Simulation summary

## tungsten disulfide [P63/mmc, hexagonal]
MS2 results
hole effective mass (harmonic mean over directions): 0.617 m₀
expt.: WS2 (single layer, P63/mmc): hole mass 0.39 m_e (monolayer, film, 300 K, parabolic fit of ARPES bands)

## SbGaAs2 [R3m, rhombohedral]
MACE-MPA-0 (machine-learned potential) results
remark: doubtful: the cell is unstable against strain in DFT
elastic stiffness c11: 58.56 GPa
elastic stiffness c12: 35.61 GPa
elastic stiffness c13: 21.37 GPa
elastic stiffness c33: 42.50 GPa
elastic stiffness c44: -39.47 GPa

## HfPtSi [F-43m], on the lattice of TiPtSi
DFT (PBEsol) results
remark: without LO-TO splitting
highest-frequency Γ mode without LO–TO splitting: 319 cm-1

## NbMoS4 [P-6m2, hexagonal]
PBE+D3(BJ) results
density of states at the Fermi level: 0.429 states/eV per atom

## Al4P3As [P-4m2]
SevenNet-l3i5 (machine-learned potential) results
Voigt–Reuss–Hill shear modulus: 39.09 GPa
Young's modulus E in the Hill approximation: 101.3 GPa
elastic stiffness c11: 144.8 GPa
elastic stiffness c12: 36.80 GPa
elastic stiffness c13: 66.43 GPa
elastic stiffness c33: 116.9 GPa

## Be2RuPt [P4/mmm, tetragonal], P = 2 GPa
DFT (r2SCAN) results
density of electronic states g(E) within roughly 0.2 eV on either side of the Fermi level: 0.566 states/eV per atom

## rhombohedral potassium niobate [R3m, rhombohedral], (0001)-plane biaxial strain: +1%
DFT-LDA results
electron effective mass m*: 0.57 m₀

## Cu2GaAlO4 [P-3m1, trigonal]
PBEsol+U results
electron effective mass m*: 0.48 m₀

## ZIS [P63mc, hexagonal]
PET-OMat-S+D3(BJ) (machine-learned potential) results
atomic volume: 22.7 A^3/atom
expt.: volume 22.63 Å³/atom (diffraction)

## ordered W0.25Mo0.75 [Cmmm, orthorhombic], -4.5% [010] uniaxial strain, lateral dimensions fixed
DFT (r2SCAN) results
remark: without LO-TO splitting
highest-frequency Γ mode without LO–TO splitting: 287 cm-1

## beta-mercury sulfide [F-43m, cubic]
TPSS results
atomic volume: 27.1 A^3/atom
expt.: volume 25.05 Å³/atom (diffraction)

## MgZn2Te3 [P-4m2, tetragonal], +2.25% shear, axes [100] and [001]
DFT (PBEsol) results
electron effective mass m*: 0.11 m₀